DFT results

Task: estimate the PBE+D3(BJ) result for cadmium(II) chloride [P-3m1, trigonal] (remark: doubtful).
Answer: unit-cell edge length c 5.844 Å

Task: estimate the PBE result for B4AlSb5 [Imm2, orthorhombic].
Answer: cell volume per atom 20.5 A^3/atom

Q: What does LDA give for GeSi5N8 [I-4]?
A: The lowest ω_opt(Γ) (< 0 if imaginary) is 222.4 cm^-1, the average electronic part of the relative permittivity is 4.813, the long-wavelength index of refraction (isotropic average) is 2.194 and the double refraction (n_e − n_o) is 0.000.

Task: estimate the MACE-MPA-0 (machine-learned potential) result for W2MoN3 [R32, rhombohedral] (R32 order with 58% unlike pairs).
Answer: K_0 460 GPa

Task: estimate the r²SCAN result for hexagonal tungsten monocarbide [P-6m2, hexagonal] (-0.5% biaxial strain in the (0001) plane).
Answer: theoretical band gap 0.00 eV
As measured, unstrained WC (P-6m2) has a band gap of 0 eV (a metal, no gap).

Task: estimate the LDA result for InB7N8 [Amm2, orthorhombic].
Answer: cell volume per atom 9.8 A^3/atom

Task: estimate the GW (G0W0@PBE) result for carobbiite (potassium fluoride) (at 12 GPa).
Answer: theoretical band gap 10.94 eV
Measurements on KF (rocksalt, Fm-3m) at ambient pressure find a band gap of 10.7 eV.

Task: estimate the PBEsol result for Ge2Si [I-4m2, tetragonal] (+2% biaxial strain in the (110) plane, other dimensions held) (remark: without LO-TO splitting).
Answer: highest phonon wavenumber at q = 0 (without LO–TO splitting) 385 cm^-1

Task: estimate the PBE+U result for Gd2IrGa3 [P6_3/mmc, hexagonal].
Answer: cell volume per atom 19.4 A^3/atom

Task: estimate the LDA result for TaNbC [P3m1, trigonal] (-0.75% biaxial strain in the (0001) plane).
Answer: cell volume per atom 13.3 A^3/atom

Q: What does PBE+D2 give for ordered Sc0.8Al0.2N [R-3m, rhombohedral] (+2.4% uniaxial strain along [0001])?
A: The theoretical min. direct gap is 1.210 eV.

Task: estimate the PBE result for Pb2CaCl6 [I4/mmm, tetragonal].
Answer: lowest ω_opt(Γ) (< 0 if imaginary) -49.80 cm^-1

Task: estimate the SevenNet-l3i5 (machine-learned potential) result for NiCu2Zn [P4/mmm, tetragonal].
Answer: cell volume per atom 11.9 A^3/atom
In the lab, NiCu2Zn (P4/mmm) shows a volume of 12.01 Å³/atom (diffraction).

Q: What does PBE give for InYO3 [P3m1, trigonal]?
A: The lowest ω_opt(Γ) (< 0 if imaginary) is 104.8 cm^-1.

Task: estimate the MACE-MPA-0 (machine-learned potential) result for ScYAl2O6 [Imm2, orthorhombic].
Answer: lowest ω_opt(Γ) (< 0 if imaginary) -75.81 cm^-1

Task: estimate the PBE+D3 result for ordered Sn0.125Si0.875C [R3m, rhombohedral] (+1% biaxial strain in the (0001) plane).
Answer: hole effective mass (harmonic mean over directions) 0.624 m_e